Simulation summary

formula  space group  system  method  remark  highest optical phonon frequency at Γ [1/cm]  expt.
tetragonal PoGa2S4  I4/m  -  DFT-LDA  without LO-TO splitting  401  -
wurtzite AlN  P63mc  -1% uniaxial strain along [0001]  r2SCAN meta-GGA  without LO-TO splitting  747  AlN (F-43m): highest zone-centre phonon = 646 cm⁻¹ (film, infrared spectroscopic ellipsometry)